{"compound": "Al4 As3 In1 N2", "space_group": "R3m", "method": "DFT (r2SCAN)", "density of states within about 0.2 eV of the Fermi level [states/eV per atom]": 0.055, "shear modulus (Hill average) [GPa]": 32.69, "Young's modulus (Hill average) [GPa]": 87.85, "elastic constant C11 [GPa]": 129.2, "elastic constant C12 [GPa]": 87.38, "elastic constant C13 [GPa]": 51.89}
{"compound": "2H-YCuO2", "system": "under biaxial strain of +1% in the (0001) plane", "method": "DFT (r2SCAN)", "lowest optical phonon at the zone centre (negative if imaginary) [cm⁻¹]": 38.42, "mean electronic relative permittivity": 4.621, "long-wavelength refractive index (mean over directions)": 2.150, "birefringence (extraordinary less ordinary index)": -0.159}
{"compound": "scandium gallium nitride (Sc6Ga2N)", "space_group": "Fm-3m", "method": "DFT (PBEsol)", "Poisson's ratio (Hill average)": 0.221, "longitudinal speed of sound in a polycrystal [km/s]": 6.190, "transverse speed of sound in a polycrystal [km/s]": 3.706, "elastic Debye temperature [K]": 463.6}
{"compound": "wurtzite boron nitride", "system": "under biaxial strain of +1% in the (11-20) plane", "method": "r²SCAN+D3(BJ)", "volume [Å³ per atom]": 6.0, "expt.": "unstrained BN (F-43m): volume 5.91 Å³/atom (diffraction)"}
{"compound": "MoBr3 (molybdenum tribromide)", "space_group": "C2/m", "system": "in the MoCl3 lattice", "method": "hybrid DFT (HSE06)", "largest spin moment on one atom [μB]": 2.071}
{"compound": "Pb3 S2 Se1", "space_group": "I4/mmm", "system": "under 2 GPa pressure", "method": "hybrid DFT (HSE06)", "volume [Å³ per atom]": 26.6}
{"compound": "barium titanium selenide (Ba3TiSe5)", "space_group": "I4/mcm", "method": "M06-2X", "theoretical smallest direct gap [eV]": 3.865}
{"compound": "Sn3O4", "space_group": "P21/c", "system": "+1% uniaxial strain along [001]", "method": "HSE12s", "theoretical band gap [eV]": 2.40, "expt.": "Sn3O4 (P21/c): band gap 2.61 eV (nanostructure, diffuse reflectance)"}
{"compound": "ZrS2", "space_group": "R-3m", "system": "-0.5% biaxial strain in the (0001) plane", "method": "HSE06+D3(BJ)", "remark": "without LO-TO splitting", "top optical phonon [cm⁻¹]": 376, "expt.": "unstrained ZrS2 (P-3m1): highest zone-centre phonon 335 cm⁻¹ (Raman at room temperature)"}
{"compound": "In1 S3 Sb1", "space_group": "Pmn21", "system": "in the BiSbS3 lattice", "method": "mTASK", "remark": "doubtful: a control may not isolate what it is meant to, or may not be quite as described", "theoretical smallest direct gap [eV]": 1.535}
{"compound": "cadmium zinc sulfide (CdZn6S7)", "space_group": "R3m", "system": "+1.8% [11-20]/[0001] shear strain", "method": "DFT (r2SCAN)", "remark": "without LO-TO splitting", "top optical phonon [cm⁻¹]": 348}
{"compound": "La2 O2 Sr2 Te3", "space_group": "C2/m", "method": "SevenNet-l3i5 (machine-learned potential)", "bulk modulus [GPa]": 37}
{"compound": "η-AuSn4", "space_group": "Ccce", "system": "under biaxial strain of -0.8% in the (001) plane", "method": "HSE03+SOC", "volume [Å³ per atom]": 25.2, "expt.": "unstrained AuSn4 (Aea2): volume 24.84 Å³/atom (diffraction)"}
{"compound": "NiAs-type scandium monotelluride", "space_group": "P63/mmc", "system": "uniaxially strained by +1.5% along [11-20]", "method": "TM", "density of states within about 0.2 eV of the Fermi level [states/eV per atom]": 0.777, "uniaxial stress, positive in tension [GPa]": 0.958}
{"compound": "radium calcium palladium oxide (RaCaPd2O6)", "space_group": "P3m1", "method": "hybrid DFT (HSE06)", "volume [Å³ per atom]": 15.1}
{"compound": "copper aluminum silicide (CuAl4Si)", "space_group": "R-3m", "system": "in the PtAl4Si lattice", "method": "DFT (r2SCAN)", "density of states within about 0.2 eV of the Fermi level [states/eV per atom]": 0.289, "Drude plasma energy (mean over directions) [eV]": 6.312, "Drude plasma energy (in the basal plane) [eV]": 6.924, "Drude plasma energy (along c) [eV]": 4.861, "resistivity times mean free path, ρλ (mean over directions) [10⁻¹⁶ Ω m²]": 12.33, "resistivity times mean free path, ρλ (in the basal plane) [10⁻¹⁶ Ω m²]": 10.51}
{"compound": "F4 La3 Lu1 S4", "space_group": "Imm2", "method": "DD-RSH-CAM+SOC", "theoretical band gap [eV]": 3.55}
{"compound": "As1 Ga2 In1 P2", "space_group": "I-4m2", "system": "under 1 GPa pressure", "method": "PBEsol+D3", "theoretical band gap [eV]": 0.78}
{"compound": "rubidium potassium silver telluride (RbKAg2Te2)", "space_group": "P-3m1", "method": "DFT (PBEsol)", "hole mass (harmonic mean over directions) [m_e]": 0.112, "shear modulus (Hill average) [GPa]": 15.81, "Young's modulus (Hill average) [GPa]": 39.72, "elastic constant C11 [GPa]": 76.89, "elastic constant C12 [GPa]": 34.67}
{"compound": "Al2O3 (aluminium oxide)", "space_group": "Pnma", "method": "DFT (PBEsol)", "remark": "doubtful: the cells may differ in a second way, such as a distortion that only some of them made, so their differences needn't come from the stated change", "mean electronic relative permittivity": 2.936, "expt.": "Al2O3 (phase not stated): electronic permittivity 3.1"}
{"compound": "Mn-Ni-Ga compound MnNi4Ga3", "space_group": "R-3m", "method": "PBEsol+DMFT", "largest lasting moment of a d shell in the paramagnet [μB]": 3.537, "largest instantaneous moment of a d shell [μB]": 3.689}
{"compound": "chromium iron silicide (CrFe2Si)", "space_group": "I4/mmm", "method": "optPBE-vdW", "net moment [μB per atom]": 0.50, "expt.": "CrFe2Si (Fm-3m): saturation moment per atom 0.525 μB (polycrystal, 5 K, SQUID magnetometry)"}
{"compound": "potassium lutetium aluminum oxide (K2LuAlO4)", "space_group": "P2/m", "method": "MACE-MPA-0+D3(BJ) (machine-learned potential)", "volume [Å³ per atom]": 13.3}
{"compound": "TiB (titanium monoboride)", "space_group": "Cmcm", "method": "DFT (r2SCAN)", "volume [Å³ per atom]": 10.6, "expt.": "TiB (Pnma): volume 10.67 Å³/atom (diffraction)"}
{"compound": "CaO2", "space_group": "C2/c", "system": "-4.5% biaxial strain in the (001) plane", "method": "DFT (PBEsol)", "theoretical smallest direct gap [eV]": 2.926}
{"compound": "Na3WO3F3", "space_group": "R3", "method": "DFT (r2SCAN)", "remark": "without LO-TO splitting", "top optical phonon [cm⁻¹]": 935}
{"compound": "Mg2HgI4", "space_group": "R-3m", "method": "rVV10", "bulk modulus [GPa]": 17}
{"compound": "Ag2MgSnS3Se", "space_group": "Cm", "method": "DFT (LDA)", "volume [Å³ per atom]": 23.5}
{"compound": "Li2CdZnSb2", "space_group": "R3m", "method": "DFT (r2SCAN)", "mean lattice thermal conductivity at 300 K [W/(m K)]": 3.644, "lattice thermal conductivity across the c axis at 300 K [W/(m K)]": 3.736, "lattice thermal conductivity along the c axis at 300 K [W/(m K)]": 3.461, "mean lattice thermal conductivity at 300 K with a single isotope of each element [W/(m K)]": 3.691}
{"compound": "Ge1 O4 Ti1", "space_group": "I-4m2", "system": "under biaxial strain of -3.6% in the (110) plane", "method": "rigid-ion Morse (force field)", "remark": "without LO-TO splitting", "top optical phonon [cm⁻¹]": 880}
{"compound": "ZnHfO3", "space_group": "Pnma", "method": "MACE-MPA-0 (machine-learned potential)", "energy of formation [eV per atom]": -2.75}
{"compound": "lanthanum bismuth scandium oxide (LaBiSc2O6)", "space_group": "R3", "method": "DFT (r2SCAN)", "volume [Å³ per atom]": 13.5}